1. Sn2Ge3Pb3 [P3m1, trigonal]: MACE-MPA-0 (machine-learned potential) isotropic shear modulus μ (Hill approximation) 5.20 GPa, E_Hill 14.80 GPa, single-crystal elastic constant C11 41.99 GPa, single-crystal elastic constant C12 26.88 GPa, single-crystal elastic constant C13 28.16 GPa, single-crystal elastic constant C33 35.26 GPa
2. AgPbAs [P42/mmc, tetragonal]: DFT (PBEsol) electronic DOS in a window of about ±0.2 eV centered on the Fermi energy 0.262 states/eV per atom
3. NiAs-type TiAs [P63/mmc], +1.6% biaxial strain in the (0001) plane: DFT (PBE) lowest q = 0 optical phonon frequency ν_opt (minus sign if imaginary) 183.9 cm^-1
4. MgO [F-43m]: DFT-LDA mean atomic volume 11.6 A^3/atom; vs observed: MgO (Fm-3m): volume 9.31 Å³/atom (296 K, diffraction)
5. Zr2SnMoTe8 [P2/m, monoclinic]: rVV10 (remark: not the ground state) mean atomic volume 31.4 A^3/atom
6. B4P2AsSb [Pmm2], -1% uniaxial strain along [001]: DFT (PBEsol) lowest q = 0 optical phonon frequency ν_opt (minus sign if imaginary) 134.9 cm^-1
7. Co2Pd2SiGe [P3m1, trigonal], on the lattice of Co2Ni2SiGe: DFT (PBE) computed VBM–CBM gap 0.00 eV
8. CaF2-type NiSi2, +2% biaxial strain in the (001) plane: DFT (PBEsol) electronic DOS in a window of about ±0.2 eV centered on the Fermi energy 0.296 states/eV per atom, mean Fermi speed 6.625 10⁵ m/s, strain energy 4.219 meV atom⁻¹, mean biaxial stress (tension positive) 2.958 GPa
9. HfZr2SnS8 [C2/m, monoclinic], -1.5% biaxial strain in the (001) plane: DFT (PBE) longest Sn bond length in the first coordination shell 2.606 Å, strain perpendicular to the (001) plane 0.617 %
10. Li2NiMn3O8 [R-3m, rhombohedral], +0.5% biaxial strain in the (0001) plane: DFT (PBE) (remark: not the ground state) net spin moment 0.79 μB/atom; vs observed: unstrained LiNi0.5Mn1.5O4 (cation-ordered cubic spinel, P4332): saturation moment per atom 0.4571 μB (powder, 2 K, VSM magnetization isotherm)
11. Ba3HfTi2O9 [Pmm2, orthorhombic]: DFT (PBEsol) effective mass of electrons 0.73 m_0
12. Co2Pd2Mn [R3m, rhombohedral], +2.4% biaxial strain in the (0001) plane, other dimensions held: DFT (PBEsol) (remark: doubtful) net spin moment 1.54 μB/atom
13. nickeline (NiAs) [P63/mmc, hexagonal]: DFT-LDA (remark: without LO-TO splitting) highest Γ-point phonon frequency 314 cm^-1
14. GeSb2STe3, nanosheet: HSE03 (remark: doubtful) CBM depth below vacuum 4.65 eV
15. cubic Cs3Sb [Fm-3m], +2.4% uniaxial strain along [110], other dimensions held: DFT (PBEsol) effective mass of electrons 0.15 m_0
16. Co [Fm-3m, cubic], spins ferromagnetic: DFT (PBE) net spin moment 1.62 μB/atom; vs observed: Co (fcc, Fm-3m): saturation moment per atom 1.7 μB (approximate value)